Calculations on ScRhSn (No. 189) with r2SCAN yield a formation energy per atom of -0.90 eV atom⁻¹. With r2SCAN, we obtain for HfCu (No. 129) a formation energy per atom of -0.15 eV atom⁻¹. Calculations on GdB3O6 (C2/c) with r2SCAN yield a formation energy per atom of -2.94 eV atom⁻¹. With r2SCAN, we obtain for Ag4HgP12 (No. 14) a formation energy per atom of -0.03 eV atom⁻¹. Calculations on YMg9 (No. 166) with r2SCAN yield a formation energy per atom of 0.03 eV atom⁻¹. With r2SCAN, we obtain for wurtzite gallium antimonide a formation energy per atom of -0.22 eV atom⁻¹. In experiments on GaSb (F-43m), the formation enthalpy is -41.8 kJ/mol (298 K). Calculations on AgTe2 (No. 164) with r2SCAN+D4 yield a formation energy per atom of 0.02 eV atom⁻¹. Calculations on α-germanium monosulfide with r2SCAN+rVV10 yield a formation energy per atom of -0.28 eV atom⁻¹. As measured, GeS (Pnma) has a formation enthalpy of -69 kJ/mol, or -0.358 eV/atom (orthorhombic). With r2SCAN, we obtain for In6Ga (No. 57) a formation energy per atom of 0.02 eV atom⁻¹. Calculations on Pd2TiO6 (No. 58) with r2SCAN yield a formation energy per atom of -1.38 eV atom⁻¹. With r2SCAN, we obtain for Bi2SiO5 (Cmc21) a formation energy per atom of -1.99 eV atom⁻¹. With r2SCAN, we obtain for LaAgOTe (P4/nmm) a formation energy per atom of -2.11 eV atom⁻¹. With r2SCAN, we obtain for Cu6Zn2Al (No. 65) a formation energy per atom of -0.14 eV atom⁻¹. Calculations on TlPS4 (No. 82) with r2SCAN+rVV10 yield a formation energy per atom of -0.27 eV atom⁻¹. With r2SCAN, we obtain for PON (R32) a formation energy per atom of -1.23 eV atom⁻¹. Experiment gives PON (alloy, I-42d) a formation enthalpy of -371.7 kJ/mol (298 K, high-temperature solution calorimetry in sodium molybdate melt). With HSE06, we obtain for La4InAl3N8 (P3121) a formation energy per atom of -1.22 eV atom⁻¹. With r2SCAN, we obtain for Ga4Al3Ge14P7 (No. 25) a formation energy per atom of -0.29 eV atom⁻¹. With r2SCAN, we obtain for Mg3Al4N6 (No. 164) a formation energy per atom of -1.17 eV atom⁻¹. With r2SCAN, we obtain for Sc3N2Se (No. 194) a formation energy per atom of -2.00 eV atom⁻¹. Calculations on Ba2Si5N8 (Pmn21) with r2SCAN yield a formation energy per atom of -1.37 eV atom⁻¹. With r2SCAN, we obtain for MgBeS2 (No. 122) a formation energy per atom of -1.39 eV atom⁻¹. With r2SCAN, we obtain for TiTaRe2 (No. 123) a formation energy per atom of -0.50 eV atom⁻¹. With r2SCAN+rVV10, we obtain for Hg2GeTe4 (I-4) a formation energy per atom of -0.13 eV atom⁻¹. Calculations on CoRuSi2 (P21) with r2SCAN yield a formation energy per atom of -0.56 eV atom⁻¹.